With DFT-r2SCAN, we obtain for a Cr atom occupying a Nb lattice site (site 2 of 2) in α-niobium subcarbide in Pnma, No. 62 (1 in 16) a density of states within about 0.4 eV of the Fermi energy of 0.392 states/eV per atom.
With DFT-PBEsol, we obtain for CoCu in P3m1 a unit cell dimension a of 2.478 Å and a c lattice constant of 16.32 Å.
Calculations on a neutral Po vacancy in Fr2PoCl4Br2 in I4/mmm, No. 139 (36-atom cell, from the pure elements) with DFT-PBEsol (remark: doubtful: the cell isn't fully relaxed) yield an E_form of 6.80 eV.
Calculations on the (101) surface plane of Mg3PtAu2 in P4/mmm, No. 123 (9.1 Å film) with r2SCAN+SOC (remark: doubtful: it includes the strain energy of another functional's geometry) yield a surface energy σ of 1.29 J/m^2.
Calculations on Ta7Mo in C2/m, No. 12 with DFT-r2SCAN yield a density of states within about 0.4 eV of the Fermi energy of 1.159 states/eV per atom.
With r2SCAN+D4, we obtain for a Cd atom occupying a Ga lattice site (site 1 of 4) in Ga4AlP3As2 in R3m, No. 160 (1 in 16) (remark: doubtful: the moment doesn't fit the electron count, so bands are partly filled on this k-mesh) a calculated maximum bandgap in the neighbourhood of the Fermi energy of 1.200 eV and a calculated electronic gap between occupied and empty levels of 0.000 eV.
With DFT-r2SCAN, we obtain for Au substituting for Bi (site 2 of 2) in GeBi4Te7 in P-3m1 (1 in 12) a calculated maximum bandgap in the neighbourhood of the Fermi energy of 0.450 eV and a calculated electronic gap between occupied and empty levels of 0.146 eV. Experimentally, undoped GeBi4Te7 (P-3m1) has a band gap of 0.21 eV (powder, temperature dependence of resistivity in the intrinsic region).
Calculations on a neutral N vacancy (next to 3 Al and 1 Sc) in ScAlN2 in R3m (32-atom cell) with DFT-r2SCAN (remark: doubtful: the moment doesn't fit the electron count, so bands are partly filled on this k-mesh) yield a total spin moment per cell of 0.625 Bohr magnetons and a largest single-site spin moment (m_max) of 0.065 Bohr magnetons.
With DFT-r2SCAN, we obtain for the (10-10) surface plane of ScCoGe in P-62m, No. 189 (16.5 Å film) a work function of 3.59 eV.
Calculations on V3Cr2Ru in P4/mmm, No. 123 with GAM yield a density of states within about 0.2 eV of the Fermi energy of 0.716 states/eV per atom.
With HISS, we obtain for the (010) surface plane of Si2GeSn in Fmm2, No. 42 (14.5 Å film, hydrogen-capped) an electron affinity of 3.62 eV.
With DFT-PBEsol, we obtain for Ba2Sr2Ga12Al3In in I4mm, No. 107 a heat of formation of -0.40 eV atom⁻¹.
Calculations on the (11-20) surface plane of GdAl2Si2 in P-3m1, No. 164 (6.3 Å film) with DFT-r2SCAN (remark: doubtful: it includes the strain energy of another functional's geometry) yield a surface energy σ of 1.13 J/m^2.
Calculations on the (100) surface of Y2AuSi2 in P4/mbm (13.6 Å film) with DFT (LDA) yield a work function of 2.95 eV.
Calculations on the (11-20) surface plane of CsNa5Bi2 in P3m1, No. 156 (13.6 Å film) with DFT (LDA) (remark: doubtful) yield a work function of 2.75 eV.
With DFT-PBEsol, we obtain for a neutral Rh vacancy in Ru4Rh3 in P63/m, No. 176 (28-atom cell) a density of states within about 0.4 eV of the Fermi energy of 1.024 states/eV per atom.